{"compound": "Li2O", "space_group": "Fm-3m", "system": "+2.4% biaxial strain in the (110) plane, other dimensions held", "method": "r²SCAN+D3(BJ)-ATM", "remark": "without LO-TO splitting", "top optical phonon [cm-1]": 538, "measured": "unstrained Li2O (antifluorite, Fm-3m): highest zone-centre phonon = 520 cm⁻¹ (powder, Raman spectroscopy)"}
{"compound": "BaLu2O4", "space_group": "Fd-3m", "method": "r²SCAN50", "volume [Å³/atom]": 16.6}
{"compound": "Ca2PI", "space_group": "P-3m1", "method": "PBEsol", "remark": "doubtful: two programs disagree under PBEsol", "mean lattice thermal conductivity at 300 K [W/(m K)]": 1.125, "lattice thermal conductivity across the c axis at 300 K [W/(m K)]": 1.322, "lattice thermal conductivity along the c axis at 300 K [W/(m K)]": 0.731, "mean lattice thermal conductivity at 300 K with a single isotope of each element [W/(m K)]": 1.129}
{"compound": "Mg2CoAg", "space_group": "P4/mmm", "method": "PBEsol+SOC", "density of states within about 0.2 eV of the Fermi level [states/eV per atom]": 0.614}
{"compound": "AuAg2Sn", "space_group": "I-4m2", "method": "PBEsol", "remark": "without LO-TO splitting", "top optical phonon [cm-1]": 144}
{"compound": "As4O7", "space_group": "P-1", "method": "r2SCAN", "energy of formation [eV/atom]": -1.16}
{"compound": "Ta2Si3C4Ge", "space_group": "R3m", "system": "at 6 GPa", "method": "MS-B86bl", "density of states within about 0.2 eV of the Fermi level [states/eV per atom]": 0.280}
{"compound": "HfNiCuIn", "space_group": "F-43m", "system": "-2% equibiaxial strain in (001)", "method": "PBEsol", "density of states within about 0.2 eV of the Fermi level [states/eV per atom]": 0.421, "mean Fermi velocity [10⁵ m/s]": 4.233, "energy relative to the unstrained cell [meV/atom]": 5.077, "mean in-plane stress, positive in tension [GPa]": -2.907}
{"compound": "LiTaRuGe", "space_group": "F-43m", "system": "in the LiTaRuSi lattice", "method": "r2SCAN", "mean distance to the nearest neighbour [Å]": 2.604, "mean distance from the Ge site to its 8 nearest neighbours [Å]": 2.604}
{"compound": "Sn2PbGeSe2Te2", "space_group": "Pm", "system": "-0.8% equibiaxial strain in (001)", "method": "HISS", "calculated smallest direct gap [eV]": 0.742}
{"compound": "BeS", "space_group": "P42/mnm", "system": "+0.5% axial strain in the [001] direction", "method": "LDA", "calculated smallest direct gap [eV]": 3.653}
{"compound": "GaAl2As2Sb", "space_group": "Imm2", "method": "PBEsol", "energy of formation [eV/atom]": -0.29}